| Formula | Symmetry | Functional | Band gap by QSGW with the vertex [eV] | Least direct gap by QSGW with the vertex [eV] | experiment |
|---|---|---|---|---|---|
| Li$_3$SbSe$_4$ | P-43m, cubic | QSGW with the vertex | 3.90 | 3.99 | - |
| LiTlO$_2$ | R-3m, rhombohedral | QSGW with the vertex | 2.81 | 2.97 | - |
| ordered Ga$_{0.5}$Al$_{1.5}$O$_3$ | R3, rhombohedral | QSGW with the vertex | 8.81 | 8.89 | Ga0.5Al1.5O3 (alloy, R-3c): band gap 7.88 eV (film, XPS energy-loss onset) |
| ZrNCl | R-3m | QSGW with the vertex | 3.34 | 3.72 | band gap 3.0 eV, smallest direct gap 3.4 eV (at an unstated temperature, by optical absorption) |
| Li$_4$OI$_2$ | I4/mmm, tetragonal | QSGW with the vertex | 6.96 | 6.97 | - |